DFT results

* NbV₂Se₄Te₂ (P3m1), ferromagnetically ordered: HSE06+D3(BJ) magnetic moment 0.30 Bohr magnetons per atom
* Co₂AuSn (P4/mmm): PBEsol+SOC magnetic moment 0.30 Bohr magnetons per atom
* Sr₃Cr₂O₈ (R3̄m), uniaxial [0001] strain of +1.5%: LDA magnetic moment 0.15 Bohr magnetons per atom; vs observed: unstrained Sr3Cr2O8 (monoclinic, orbitally ordered, C2/c): saturation moment per atom 0.1515 μB (single crystal, in a saturating field, 1.5 K, pulsed high-field magnetisation)
* NbMoRuCo (F4̄3m): LDA magnetic moment 0.06 Bohr magnetons per atom
* Sr₂NiO₃Cl (P4/nmm): r2SCAN+rVV10 magnetic moment 0.14 Bohr magnetons per atom
* Ca₂RhZnO₆ (C2/m): v2-sregTM magnetic moment 0.30 Bohr magnetons per atom
* Mn₂Ga₂S₅ (P3̄m1), ferromagnetically ordered: HSE magnetic moment 1.11 Bohr magnetons per atom
* CaScMn₂Ge₂ (P3̄m1), parallel spin alignment: r²SCAN magnetic moment 1.24 Bohr magnetons per atom